MgCdO2 in R-3m, #166, +0.8% biaxial strain in the (0001) plane
functional: r²SCAN
minimum optical phonon frequency ω_min at the Γ point (imaginary modes negative): 160.7 cm-1
lattice thermal conductivity (κxx + κyy + κzz)/3 at room temperature: 8.156 W m⁻¹ K⁻¹
lattice thermal conductivity perpendicular to the c axis at room temperature: 8.284 W m⁻¹ K⁻¹
c-axis component of the lattice thermal conductivity tensor at room temperature: 7.902 W m⁻¹ K⁻¹
mean phonon thermal conductivity κph at room temperature, excluding phonon-isotope scattering: 8.364 W m⁻¹ K⁻¹

TiGeS2Se2 in C2/m, #12, on the lattice of SiGeS2Se2
functional: rVV10
mean nearest-neighbour distance: 2.515 Å
⟨d⟩ from the Ti site to its 6 NNs: 2.459 Å

Al4P2AsSb in I-42m, #121
functional: GGA-PBEsol
enthalpy of formation: -0.4 eV/atom

SrPbTeO6 in P312, #149, +1.5% shear strain between [0001] and [11-20]
functional: r2SCAN0
computed band-gap energy: 4.4 eV

Mg3BN3 in P4/mmm, #123, +2% biaxial strain in the (001) plane, other dimensions held
functional: TPSSh
computed lowest direct bandgap: 1.011 eV

GeSe in Pmmn, #59
functional: HISS
computed band-gap energy: 0.7 eV
experiment: GeSe (orthorhombic, Pnma): band gap = 1.16 eV

ScPdCu in I4mm, #107
functional: PET-MAD-S 1.6 (machine-learned potential)
K0: 103 GPa

fluorite-type PtAl2
functional: RPA@r2SCAN
enthalpy of formation: -0.9 eV/atom
experiment: formation enthalpy = -252 kJ/mol (quoted from the de Boer and Pretorius compilations)

WNbMo3 in R3m, #160
functional: OFR2
enthalpy of formation: -0.1 eV/atom

BaSr in P63/mmc, #194
functional: WC
average volume per atom: 55 Å3/atom

beta-BiAsO4
functional: GGA-PBEsol
remark: without LO-TO splitting
top zone-centre optical mode: 777 cm-1

WNi3Cd2 in P4/mmm, #123
functional: GGA-PBEsol
K0: 170 GPa

LiSe8 in C2, #5
functional: GGA-PBEsol
enthalpy of formation: -0.1 eV/atom

YPd3P in I4mm, #107
functional: HSE
enthalpy of formation: -1.0 eV/atom

Ge2SSeTe2 in P3m1, #156
functional: rVV10
DOS near EF (about ±0.2 eV): 0.735 states/eV per atom

NaGaSe2 in R-3m
functional: r²SCAN
me*: 0.34 m0